Compound  Symmetry  Case  Theory  Remark  Cell volume per atom [Å³ per atom]  measured
Al<sub>3</sub>Cd<sub>4</sub>AgBa<sub>2</sub>  P-4m2  -  HSEsol  -  25.4  -
Mg2Ga2O5  P63/mmc  -  r2SCAN  -  10.9  -
Zn3Hg2SeTe4  R3m  -  SevenNet-0 (machine-learned potential)  -  31.1  -
Mg8SeTe7  Pmm2  +3% uniaxial strain along [010]  r2SCAN  -  33.0  -
AtIBr<sub>2</sub>  Cmc2<sub>1</sub>  under 4 GPa  HSE06+D3(BJ)  -  30.4  -
ordered Ge<sub>0.4</sub>Si<sub>0.6</sub>  Imma  +1% isotropic strain within the (010) plane  PBEsol  -  21.3  -
Ag5Li3  P4/mmm  -  WC  -  17.1  -
Sn<sub>3</sub>Pb<sub>3</sub>S<sub>4</sub>Se<sub>2</sub>  P3m1  under uniaxial strain of -1% in the [11-20] direction  r2SCAN  doubtful: the cells may differ in a second way, such as a distortion that only some of them made, so their differences needn't come from the stated change  26.8  -
MgCd3Te4  I-42m  +1.5% biaxial strain in the (110) plane  HSE06  -  35.5  -
Pt2RhCoAl4  Cmmm  -  SG4  -  13.3  -
Ga<sub>2</sub>Ca<sub>3</sub>O<sub>6</sub>  I4/mmm  under uniaxial strain of +2% in the [100] direction  PBEsol  -  12.2  -
NbZr<sub>3</sub>C<sub>2</sub>N<sub>2</sub>  R-3m  -  r2SCAN  -  12.1  -
PtIrRuMo<sub>3</sub>  Amm2  under uniaxial strain of +2.4% in the [001] direction  r2SCAN  -  15.0  -
BeLiNaGeSe<sub>4</sub>  I-4  under uniaxial strain of -0.5% in the [001] direction  HSE06  -  23.1  -
CuSr<sub>2</sub>H<sub>6</sub>  P-3m1  -  r2SCAN  -  11.1  -
Pd<sub>3</sub>Si<sub>4</sub>  R-3m  -2.4% isotropic strain within the (0001) plane  r2SCAN  -  15.4  -
C<sub>30</sub>H<sub>36</sub>Br<sub>2</sub>N<sub>2</sub>S<sub>4</sub>  P-1  -  LDA  doubtful: it relaxed to a cell whose proportions differ from the given one's by over 8%  9.4  -
SnSi4O9  C2  at 6 GPa  r2SCAN+rVV10  -  10.6  -
Ca<sub>2</sub>N<sub>2</sub>S  C2/c  under 2 GPa  r2SCAN  -  16.9  -
ordered Ta<sub>1.5</sub>Nb<sub>0.5</sub>O<sub>5</sub>  P1  under uniaxial strain of -1.5% in the [100] direction  PET-OMat-S+D3(BJ) (machine-learned potential)  -  12.1  -
OsF6  P-31m  -  rev-vdW-DF2  -  13.8  OsF6 (Pnma): volume 14.16 Å³/atom (diffraction)
Al2GaP2As  I4mm  -  r2SCAN  -  17.0  -
Rh<sub>2</sub>CoFe<sub>5</sub>  I4/mmm  -0.75% isotropic strain within the (001) plane  CHGNet 0.3.0 (machine-learned potential)  -  12.6  -
Ni2GeSi  P21/m  +2% biaxial strain in the (001) plane  PET-OMAD-S (machine-learned potential)  -  12.7  -
Ba2SnGeO6  P4/mmm  +2.4% biaxial strain in the (001) plane  MACE-MPA-0 (machine-learned potential)  -  14.1  -
ordered In<sub>0.625</sub>Ga<sub>0.375</sub>Se<sub>0.875</sub>S<sub>0.125</sub>  P3m1  under 0.5 GPa  rev-vdW-DF2  -  27.2  -
Zr<sub>4</sub>CN<sub>3</sub>  Cmmm  -  MS0  -  12.3  -
NaPrRuH6  P42/mmc  -  PET-OMat-S (machine-learned potential)  -  10.7  -
C<sub>12</sub>H<sub>10</sub>CuN<sub>12</sub>  P-1  -  r2SCAN+D3(BJ)  -  10.4  volume 10.92 Å³/atom (293 K, diffraction)
Mn6Ge2P  P-62m  no spin  SCAN+rVV10  -  11.0  -
CFN  I4mm  under 2 GPa  r2SCAN+D3(BJ)  -  13.6  -
Ni<sub>5</sub>Ir  P-62m  -  SevenNet-l3i5 (machine-learned potential)  -  11.5  -